DFT results

Formula & Space group & Case & Theory & Remark & Result & experimental value \\
\hline
BaSrPb2Br2 & R-3m & 2 + 2 superlattice & r2SCAN meta-GGA & - & E_f -1.54 eV atom⁻¹ & - \\
Ti3Ni & Pm-3n & - & DFT (PBEsol) & - & DOS within ~0.4 eV of E_F 1.301 states/eV per atom & - \\
NaCaSb & F-43m & - & HSE06 hybrid DFT & doubtful & directional harmonic mean hole mass ⟨1/m_h*⟩⁻¹ 1.512 m_e & - \\
Nb2C & P-3m1 & - & r2SCAN+SOC & doubtful: it includes the strain energy of another functional's geometry & E_f -0.62 eV atom⁻¹ & Nb2C (phase not stated): formation enthalpy = -45.4 kcal/mol (298 K) \\
scheelite-type CaMoO4 & I41/a & - & AM05 & doubtful: it includes the strain energy of another functional's geometry & E_f -2.51 eV atom⁻¹ & formation enthalpy = -369.5 kcal/mol (298 K) \\
CdBr2 & - & ultrathin sheet & rev-vdW-DF2 & - & E_f -1.03 eV atom⁻¹ & - \\
Hf2Zr2RuRh3 & Cm & superlattice with 2/2 periodicity & DFT-LDA & - & DOS within ~0.4 eV of E_F 0.498 states/eV per atom & - \\
La2PdPtGa2N2 & P-4m2 & superlattice with 1/1 periodicity & DFT (PBEsol) & - & average volume per atom 17.2 Å³/atom & - \\
Ti3Sn & Cmcm & - & r2SCAN meta-GGA & - & lattice parameter a 5.733 Å; b lattice parameter 10.49 Å; c 4.735 Å; calculated density 6.117 g/cm³; average nearest-neighbor distance ⟨d_NN⟩ 2.818 Å; average distance d_avg from Sn to the 12 nearest atoms 2.940 Å & a = 5.87, b = 10.37, c = 4.76 Å (93 K, powder X-ray diffraction, on the paper's own axes); Ti3Sn (P63/mmc): density = 6 g/cm³ \\
Mo2Ag2CuAl3 & P4mm & - & HSE06 hybrid DFT & - & computed band gap E_g 0.00 eV & - \\
HfRu2Cu & P4/mmm & - & RPA@r2SCAN & - & E_f -0.20 eV atom⁻¹ & - \\
Sc4SnGeS2 & P2/m & superlattice with 1/1 periodicity & optB88-vdW & - & DOS within ~0.4 eV of E_F 0.621 states/eV per atom & - \\
Li2WS3 & R-3c & - & DFT (PBEsol) & - & E_f -0.87 eV atom⁻¹ & - \\
HfPdSi & Pnma & - & vdW-DF3-opt2 & doubtful: it includes the strain energy of another functional's geometry & E_f -0.95 eV atom⁻¹ & - \\
HfNbPt2Si2 & Pmn2_1 & - & r2SCAN meta-GGA & - & E_f -1.02 eV atom⁻¹ & - \\
AuIn & Pnma & - & r2SCAN meta-GGA & - & computed band gap E_g 0.00 eV & AuIn (phase not stated): band gap = 0 eV (a metal, no gap) \\
Rb2TiCl5 & P4/mmm & - & DFT (PBEsol) & - & DOS within ~0.4 eV of E_F 0.361 states/eV per atom; spin polarisation near the Fermi level 93.38 %; maximum local spin moment 0.733 μB & - \\
ordered Mo1.5W1.5Si & R32 & superlattice with 1/1 periodicity & PBEsol+DMFT & - & largest lasting magnetic moment of any d shell in the paramagnetic regime 0.085 μB; largest unscreened (instantaneous) d-shell local moment 1.720 μB; quasiparticle mass renormalisation 1.046 & - \\
Mg2La3Ga & Cmmm & - & DFT (PBEsol) & - & DOS within ~0.4 eV of E_F 0.930 states/eV per atom & - \\
Mo3Rh & Pm-3n & - & HSE06 hybrid DFT & - & average volume per atom 14.9 Å³/atom & - \\
V4C2SnGe & P-6m2 & 1 + 1 superlattice & PET-MAD-S 1.6 (machine-learned potential) & - & bulk modulus K 147 GPa & - \\
Mg4ZnSiAl4 & Pmmm & superlattice with 1/1 periodicity & PET-OMAD-S (machine-learned potential) & - & average volume per atom 17.9 Å³/atom & - \\
Ti10VCr & P-62m & superlattice with 1/1 periodicity & optB88-vdW & doubtful: it includes the strain energy of another functional's geometry & E_f 0.11 eV atom⁻¹ & - \\
NbNi & Pmma & - & PET-OMat-S (machine-learned potential) & - & E_f -0.14 eV atom⁻¹ & NbNi (phase not stated): formation enthalpy = -45.2 kJ/mol, or -0.234 eV/atom \\
Y2AuZn & Pmma & - & r2SCAN meta-GGA & - & DOS within ~0.4 eV of E_F 0.631 states/eV per atom & - \\
ZrTiCl4Br4 & P2 & superlattice with 1/1 periodicity & r2SCAN+D3(BJ) & - & E_f -1.85 eV atom⁻¹ & - \\
Mg2Ga2S5 & - & ultrathin sheet, untwisted bilayer, S over a subsurface S site of the other layer & HSE06+D3 & - & IP 6.10 eV & - \\
GaAlSeS & - & sheet, two layers, parallel, Se over Se & PBEsol+D3(BJ) & - & binding energy per unit area between the two layers 0.414 J m⁻² & - \\
LaFeC2 & Cc & - & HSE06 hybrid DFT & - & computed band gap E_g 0.00 eV & - \\
TaIr2Co & Ama2 & - & PET-OMat-S (machine-learned potential) & - & Debye temperature Θ_D from the average sound velocity 379.9 K & - \\
Rb2AgP & Cmcm & - & r2SCAN meta-GGA & - & E_f -0.41 eV atom⁻¹ & - \\
InS & Fm-3m & - & r2SCAN meta-GGA & - & E_f -0.56 eV atom⁻¹ & InS (Pnnm): formation enthalpy = -138.1 kJ/mol, or -0.7157 eV/atom (298.15 K) \\